Within WC, Hf2ZrVO8 (P-42m) is found to have a density of states within about 0.4 eV of the Fermi level of 0.216 states/eV per atom, a spin polarisation near the Fermi level of 99.91 % and a largest spin moment on one atom of 0.944 μB.

Within r2SCAN+D3(BJ), TaPtSe4 (P-3m1, no. 164) (P-3m1-ordered, unlike-pair fraction 50%) (remark: doubtful: the cell's symmetry or starting geometry may have kept it from a lower structure) is found to have a density of states within about 0.4 eV of the Fermi level of 0.442 states/eV per atom and an energy relative to the P-3m1 order with 0% unlike pairs of 69.25 meV/atom.

VPtSe2Te2 (Cm, no. 8) (120° spin-spiral state) was studied in r2SCAN+D3(BJ), where its density of states within about 0.4 eV of the Fermi level equals 0.361 states/eV per atom, its largest spin moment on one atom equals 1.089 μB and its energy relative to the parallel start equals 50.33 meV per V atom.

Hf5SSe5Te4 (P3m1, no. 156) was studied in rev-vdW-DF2, where its density of states within about 0.4 eV of the Fermi level equals 0.258 states/eV per atom.

Sn3Hg3Se2Te4 (C2/m, no. 12) (C2/m-ordered, unlike-pair fraction 33%) was studied in DFT (PBEsol), where its density of states within about 0.4 eV of the Fermi level equals 0.399 states/eV per atom and its energy relative to the Cm order equals 1.796 meV/atom.

Within TM, VGa4 (Im-3m, no. 229) (using the MnGa4 cell parameters) is found to have a density of states within about 0.4 eV of the Fermi level of 0.743 states/eV per atom, a spin polarisation near the Fermi level of -8.84 % and a largest spin moment on one atom of 0.354 μB.

Within r2SCAN meta-GGA, URh2Si2 (I4/mmm, no. 139) ((110) biaxial strain, ε = +2.4%) is found to have a density of states within about 0.4 eV of the Fermi level of 0.527 states/eV per atom and a largest spin moment on one atom of 2.358 μB. In the lab, URh2Si2 (I4/mmm) shows an ordered moment of 1.96 μB (for U, at 4.2 K, by neutron diffraction, on a polycrystal).

Within HSE06 hybrid DFT, SnSi6CGe6 (Cm, no. 8) is found to have a density of states within about 0.4 eV of the Fermi level of 0.046 states/eV per atom.

Ir2Rh4Al3Ga3 (Pmmm, no. 47) was studied in vdW-DF-C09 (remark: doubtful: the average over energy may be far from the value at the Fermi level itself, and can even change the other way), where its density of states within about 0.4 eV of the Fermi level equals 0.382 states/eV per atom.

Within DFT (PBEsol), Pd3NiAu2 (P4/mmm, no. 123) (magnetic ordering: ferromagnetic) is found to have a density of states within about 0.4 eV of the Fermi level of 1.022 states/eV per atom, a spin polarisation near the Fermi level of -35.72 % and a largest spin moment on one atom of 0.840 μB.

Nb6Cu7 (R-3m) was studied in DFT (PBEsol), where its density of states within about 0.4 eV of the Fermi level equals 0.985 states/eV per atom, its shear modulus (Hill average) equals 76.45 GPa, its Young's modulus (Hill average) equals 201.7 GPa, its elastic constant C11 equals 285.3 GPa, its elastic constant C12 equals 144.7 GPa and its elastic constant C13 equals 124.8 GPa.

Within AM05, TaVS5 (P-1, no. 2) is found to have a density of states within about 0.4 eV of the Fermi level of 0.508 states/eV per atom.

NbCo (Pnma, no. 62) was studied in HSE06 hybrid DFT, where its density of states within about 0.4 eV of the Fermi level equals 0.664 states/eV per atom and its energy relative to the Pmma structure equals 5.42 meV/atom.

Mg6SiGe3 (Imma) was studied in r2SCAN meta-GGA, where its density of states within about 0.4 eV of the Fermi level equals 0.274 states/eV per atom and its energy relative to the Amm2 order equals 0.343 meV/atom.

Cu2ZnGeS4 (Ama2, no. 40) was studied in AM05, where its density of states within about 0.4 eV of the Fermi level equals 0.310 states/eV per atom.

Within r2SCAN meta-GGA, Ga5AlN2As4 (Cm, no. 8) (+3% [001] uniaxial strain, lateral dimensions fixed) is found to have a density of states within about 0.4 eV of the Fermi level of 0.029 states/eV per atom, an energy relative to the unstrained cell of 9.272 meV/atom and a uniaxial stress, positive in tension of 5.199 GPa.

NbPt3Se6Te2 (P3m1, no. 156) was studied in HSE06+D3(BJ), where its density of states within about 0.4 eV of the Fermi level equals 0.286 states/eV per atom.

Within r2SCAN meta-GGA, skutterudite LaRu4Sb12 is found to have a density of states within about 0.4 eV of the Fermi level of 0.502 states/eV per atom.

Within optPBE-vdW, La5Nb2O12 (C2/m, no. 12) (+2.25% [100] uniaxial strain, lateral dimensions fixed) is found to have a density of states within about 0.4 eV of the Fermi level of 0.113 states/eV per atom.

Within r2SCAN meta-GGA, RuRhNi2Cu8 (I4/mmm, no. 139) is found to have a density of states within about 0.4 eV of the Fermi level of 0.709 states/eV per atom, a shear modulus (Hill average) of 60.44 GPa, a Young's modulus (Hill average) of 163.5 GPa, an elastic constant C11 of 240.3 GPa, an elastic constant C12 of 151.0 GPa and an elastic constant C13 of 169.4 GPa.

Within HISS, Mn2FePtNi8 (Cm, no. 8) ((100) biaxial strain, ε = +1.6%) is found to have a density of states within about 0.4 eV of the Fermi level of 0.205 states/eV per atom, a spin polarisation near the Fermi level of -8.32 % and a largest spin moment on one atom of 4.061 μB.

Within DFT (PBEsol), Ti2MnFe (P4/mmm, no. 123) (P4/mmm-ordered, unlike-pair fraction 67%) is found to have a density of states within about 0.4 eV of the Fermi level of 0.842 states/eV per atom, a spin polarisation near the Fermi level of -21.66 %, a largest spin moment on one atom of 0.466 μB, a magnetocrystalline anisotropy (positive for an easy axis) of 0.003 meV/atom, a magnetocrystalline anisotropy per volume (positive for an easy axis) of 0.035 MJ/m³ and an orbital moment of the most magnetic element of 0.011 μB.

Within vdW-DF-cx, TaCu6Al5 (Cmmm, no. 65) (biaxially strained by +2.4% in the (001) plane, cell otherwise fixed) is found to have a density of states within about 0.4 eV of the Fermi level of 0.405 states/eV per atom.

Hf4Se7Te (P3m1) (-1.5% biaxial strain in the (0001) plane) was studied in r2SCAN+D3(BJ), where its density of states within about 0.4 eV of the Fermi level equals 0.155 states/eV per atom, its energy relative to the unstrained cell equals 5.319 meV/atom and its mean in-plane stress, positive in tension equals -2.215 GPa.